Simulation summary

formula, symmetry, case, theory, remark, result, expt.
InAuO, Cmme, -, PBE+U, doubtful, density of states within about 0.2 eV of the Fermi energy 0.080 states/eV per atom, -
CdC6, P6/mmm, at 6 gigapascals, HSE06, "doubtful: the step to a band edge, which was taken from another method's bands, may not hold here", theoretical bandgap 0.00 eV, -
SiGe, P63/mmc, -, GFN1-xTB (tight binding), -, volume per atom 18.6 Å³/atom, -
LaAgO3, R-3c, starting from the R3c structure, LAK, doubtful: it includes the strain energy of another functional's geometry, heat of formation -1.96 eV/atom, -
LaHfNO2, Pmma, at 3 GPa, MACE-MPA-0+D3(BJ) (machine-learned potential), -, volume per atom 13.7 Å³/atom, -
cubic perovskite potassium trifluoromagnesate, Pm-3m, -1% biaxial strain parallel to (110), RPBE, -, volume per atom 13.9 Å³/atom, unstrained KMgF3 (Pm-3m): volume = 12.67 Å³/atom (diffraction)
CuPt-ordered InP0.5As0.5, R3m, -, r2SCAN, without LO-TO splitting, highest-frequency Γ mode without LO–TO splitting 305 cm⁻¹, -
ZnSnO2, P4mm, -, PBEsol+D3, -, volume per atom 15.6 Å³/atom, -
SiSn, Pmma, -1.2% biaxial strain in the (100) plane, HSE06, -, theoretical minimum direct band gap 0.163 eV, -
TaW5Mo2, Pm, +1% biaxial strain parallel to (010), PBEsol, -, density of states within about 0.2 eV of the Fermi energy 0.441 states/eV per atom; E_strained − E_unstrained 4.756 meV per atom; avg. in-plane stress (+ = tension) 4.778 GPa, -
InHgO, Pmmm, at 15 GPa, PW91, -, theoretical bandgap 0.00 eV, -
magnesium silicon diphosphide (MgSiP2), R-3m, -, PBE, -, density of states within about 0.2 eV of the Fermi energy 0.385 states/eV per atom; mean magnitude of the group velocity on the Fermi surface 5.577 10⁵ m/s, -